Crystal, Symmetry, System, Functional, Remark, Result, expt.
Cu2InGaTe2Se2, "Fmm2, orthorhombic", -, r2SCAN meta-GGA, -, lowest optical phonon at the zone centre (negative if imaginary) 52.54 cm⁻¹, -
orthorhombic caesium lead bromide, "Pnma, orthorhombic", uniaxially strained by +0.8% along [010], DFT (PBEsol), -, lowest optical phonon at the zone centre (negative if imaginary) 18.70 cm⁻¹; mean electronic relative permittivity 4.084; long-wavelength refractive index (mean over directions) 2.021, -
IrRhAgGa, "F-43m, cubic", using the IrRhZnGa cell parameters, HSE06 hybrid DFT, -, density of states within about 0.2 eV of the Fermi level 0.510 states/eV per atom; mean Fermi velocity 6.818 10⁵ m/s, -
SrRu2O6, "P-31m, trigonal", (10-10) in-plane biaxial strain of +1.6%, DFT (PBEsol), without LO-TO splitting, highest zone-center phonon frequency 645 cm⁻¹, "unstrained SrRu2O6 (layered hexagonal, Ru honeycomb, P-31m): highest zone-centre phonon = 632.5 cm⁻¹ (powder, 300 K, polarized Raman)"
NbAsP, C2/m, -, r2SCAN0, -, volume 16.8 Å³ per atom, -
KInSe2, "P-3m1, trigonal", -, DFT (PBEsol), -, volume 26.8 Å³ per atom, KInSe2 (C2/c): volume = 31.17 Å³/atom (diffraction)
ZnNbF6, "P312, trigonal", -, SevenNet-l3i5 (machine-learned potential), -, formation energy -2.70 eV per atom, -
Na6OSe2, "P-3m1, trigonal", using the Na6OTe2 cell parameters, r2SCAN meta-GGA, -, computed smallest direct gap 1.667 eV, -
B3AlPSb3, "R3m, rhombohedral", -, rev-vdW-DF2, -, density of states within about 0.2 eV of the Fermi level 0.195 states/eV per atom, -
Zr3Rh, "Pm-3n, cubic", -, r2SCAN meta-GGA, -, density 7.850 g/cm³; mean distance to the nearest neighbour 2.791 Å; lattice constant a 5.421 Å; mean distance from the Zr site to its 14 nearest neighbours 3.150 Å, "Zr3Rh (amorphous): density = 7.5 g/cm³ (melt-spun metallic glass, nominal composition)"
HfZr4Ag, "P4/mmm, tetragonal", -, LAK, doubtful: it includes the strain energy of another functional's geometry, formation energy 0.07 eV per atom, -
NbRhGe, "F-43m, cubic", -, DFT (PBEsol), -, formation energy -0.59 eV per atom, -
L12 TiCo3, -, (001) in-plane biaxial strain of -1.5%, WC, -, density of states within about 0.2 eV of the Fermi level 1.142 states/eV per atom; mean Fermi velocity 2.372 10⁵ m/s; spin polarisation near the Fermi level -75.36 %; largest spin moment on one atom 1.162 μB, -
AgLa2C3O9F, "P-6m2, hexagonal", -, SevenNet-l3i5 (machine-learned potential), -, elastic constant C44 15.94 GPa; Poisson's ratio (Hill average) 0.367; longitudinal speed of sound in a polycrystal 5.186 km/s; transverse speed of sound in a polycrystal 2.379 km/s; elastic Debye temperature 341.2 K, -
ZrHfZn, I4mm, -, PET-MAD-S 1.6 (machine-learned potential), -, lowest optical phonon at the zone centre (negative if imaginary) 134.6 cm⁻¹, -
In3Ga2P4Sb, "R3m, rhombohedral", -, r2SCAN+D4, -, formation energy -0.30 eV per atom, -
AgGa7, "Fm-3m, cubic", -, r2SCAN meta-GGA, -, formation energy 0.13 eV per atom, -
K2RuO2Cl4, I4/mmm, -, DFT (PBEsol), -, computed smallest direct gap 1.423 eV, -
NaIn3, I4/mmm, -, DFT (PBEsol), -, volume 24.8 Å³ per atom, -
MgZn3S4, "R3m, rhombohedral", -, vdW-DF-cx+U, -, computed smallest direct gap 2.575 eV, "Zn0.75Mg0.25S (alloy, P63mc): band gap = 3.95 eV (film, 300 K, optical transmission)"
K2AgSbO4, I-4, +1% biaxial strain in the (001) plane, HSE06 hybrid DFT, -, volume 18.8 Å³ per atom, -
MgZn2O3, "I-4m2, tetragonal", (001) in-plane biaxial strain of -1%, HSE06 hybrid DFT, -, computed band gap 3.16 eV, "MgZn2O3 (alloy, P63mc): band gap = 3.99 eV (film, optical transmission)"
Ga2AlP2As, "P-3m1, trigonal", -, HSE03, -, lowest optical phonon at the zone centre (negative if imaginary) 65.65 cm⁻¹, -
Cu2GeS3 (copper germanium sulphide), "Imm2, orthorhombic", uniaxially strained by -2.25% along [010], MACE-MPA-0 (machine-learned potential), without LO-TO splitting, highest zone-center phonon frequency 363 cm⁻¹, -